PBE+D3(BJ) predicts that ZrPtS4 (P2/m) ((100)-plane biaxial strain: +1.6%, cell clamped out of plane) has an elastic strain energy of 4.623 meV/atom and an average in-plane normal stress (+ tensile, − compressive) of 2.380 GPa. CHGNet 0.3.0 (machine-learned potential) gives NaCl-type gallium monoarsenide a Θ_D (elastic) of 154.4 K. Experiment gives GaAs (F-43m) a Debye temperature of 360 K (300 K). vdW-DF-C09 gives TaMoN2 (P3m1) a computed energy band gap of 0.00 eV. EAM (force field) gives Cu3Al5 (Pm) (+2% [100] uniaxial strain) an elastic strain energy of 1.758 meV/atom and a uniaxial stress (tension positive) of 1.881 GPa. EAM (force field) gives Ti3Cu (Pm-3n) an average volume per atom of 16.5 Å³/atom. Experimentally, Ti3Cu (P4/mmm) has a volume of 15.53 Å³/atom (diffraction). PBEsol gives 3C-carborundum (+1% equibiaxial strain in (001)) an average volume per atom of 10.5 Å³/atom. When unstrained SiC (F-43m) is measured, the volume is 10.35 Å³/atom (diffraction). PBE gives YSi2NbO8 (I-4m2) (on the lattice of ScSi2NbO8) a computed energy band gap of 2.91 eV. PBE predicts that InAlPSb (Pmm2) has an E_form of -0.21 eV/atom. PBEsol predicts that a two-dimensional crystal of HfPtSeSTe2 has an average in-plane Young's modulus of the sheet of 39.19 N/m. SCAN gives Li2CdGe (P-6m2) an average DOS within approximately ±0.2 eV of the Fermi level of 0.450 states/eV per atom and a Fermi velocity averaged over the Fermi surface of 8.463 10⁵ m/s. LDA gives KAgBr2 (P-3m1) (remark: doubtful: it includes the strain energy of another functional's geometry) an E_form of -1.16 eV/atom. PBE gives MgIn2HfO6 (P-6m2) an electron effective mass m* of 0.71 m₀.